Calculations on hcp Li in P6$_3$/mmc, No. 194 with LDA (VWN) yield a D(E) averaged from about 0.4 eV below to about 0.4 eV above E$_F$ of 0.475 states/eV per atom.

Calculations on PtYZn in I4mm, No. 107 with DFT-PBE (remark: doubtful: it includes the strain energy of another functional's geometry) yield a formation energy per atom of -0.75 eV/atom.

Calculations on a freestanding sheet of S$_2$W (bilayer, 180° twist, S above a hollow site) with DFT (LDA) yield an electron affinity of 4.09 eV.

Calculations on AsIn$_4$P$_2$Sb in Pmm2, No. 25 (superlattice with 1/1 periodicity) with PET-MAD-S 1.6 (machine-learned potential) yield a bulk modulus of 56 GPa.

With HSE06@PBE, we obtain for a freestanding sheet of AsBrZr (parallel-stacked bilayer, As on top of As) (remark: doubtful) a valence band maximum below the vacuum level of 4.80 eV.

Calculations on SrTiO3 in P4mm with mBJ (remark: doubtful) yield a harmonic mean of the directional hole effective masses of 1.394 m₀.

Calculations on CuAu-ordered GaInP$_2$ with PET-MAD-S 1.6 (machine-learned potential) yield a volume per atom of 22.9 Å³ per atom.

With DFT (LDA), we obtain for orthorhombic SiS2 in Ibam a formation energy per atom of -0.75 eV/atom. As measured, it has a formation enthalpy of -250.6 kJ/mol (298 K).

With DFT (LDA), we obtain for BaAl4 in I4/mmm a D(E) averaged from about 0.4 eV below to about 0.4 eV above E$_F$ of 0.292 states/eV per atom.

Calculations on AlCo$_2$Ti in P4/mmm, No. 123 with DFT (LDA) (remark: doubtful: it includes the strain energy of another functional's geometry) yield a formation energy per atom of -0.54 eV/atom. Measurements on AlCo2Ti (Fm-3m) find a formation enthalpy of -220 kJ/mol (powder, 298 K, high-temperature direct synthesis calorimetry).

Calculations on BiLiS$_2$ in P4/mmm, No. 123 with MACE-MPA-0 (machine-learned potential) yield a formation energy per atom of -0.68 eV/atom.

With MACE-MPA-0 (machine-learned potential), we obtain for Co$_6$TaV in Cmmm, No. 65 (superlattice with 1/1 periodicity) a formation energy per atom of -0.11 eV/atom.

With DFT-PBE, we obtain for Al$_4$NbRu$_2$Ti in P$\bar{4}$m2, No. 115 an a-axis lattice constant of 4.043 Å, a unit-cell edge length c of 7.357 Å, a calculated density of 6.225 g/cm3, a mean nearest-neighbor separation of 2.710 Å and an average nearest-neighbor distance around Ru (CN = 12) of 2.775 Å.

Calculations on C$_2$NbTa in P321, No. 150 with DFT-PBEsol yield a D(E) averaged from about 0.4 eV below to about 0.4 eV above E$_F$ of 0.568 states/eV per atom.

With GLLB-SC, we obtain for SSe$_3$Sn$_2$ in P3m1, No. 156 a CBM effective mass of 0.31 m₀.

Calculations on a freestanding sheet of IPZn$_2$ with PBE+D3 (remark: doubtful) yield an electron affinity of 3.27 eV.

Calculations on AlGa$_2$InSb$_4$ in Pc, No. 7 (superlattice with 2/2 periodicity) with DFT-PBEsol yield a volume per atom of 30.1 Å³ per atom.

With DFT-PBE, we obtain for Ga2InN3 in P3m1 (remark: doubtful: the gap is so narrow that the bands may be inverted) a CBM effective mass of 0.05 m₀.

Calculations on a sheet of MoSeTe (two layers, parallel, Se over a hollow) with DFT-HSE06 yield a theoretical lowest direct band-gap energy E$_{dir}$ of 1.201 eV.

With DFT-r2SCAN, we obtain for HfO$_4$V in P$\bar{4}$2$_1$m, No. 113 (superlattice with 2/2 periodicity) a formation energy per atom of -3.21 eV/atom.

Calculations on FeNiPt$_2$ in P4/mmm, No. 123 with PW91 (remark: doubtful: it includes the strain energy of another functional's geometry) yield a formation energy per atom of -0.23 eV/atom.

Calculations on wurtzite CdS in P6$_3$mc, No. 186 with DFT-r2SCAN yield a CBM effective mass of 0.16 m₀. In the lab, it shows an electron mass of 0.21 m_e (average weighted mass).

With PET-MAD-S 1.6+D3(BJ) (machine-learned potential), we obtain for cubic BaO$_3$Ti in Pm$\bar{3}$m, No. 221 a volume per atom of 12.6 Å³ per atom. When BaO3Ti (Pm-3m) is measured, the volume is 13.14 Å³/atom (298 K, diffraction).

With PET-OMat-S (machine-learned potential), we obtain for AlC$_4$CrTa$_2$Ti$_4$ in P$\bar{6}$m2, No. 187 (superlattice with 1/1 periodicity) a formation energy per atom of -0.63 eV/atom.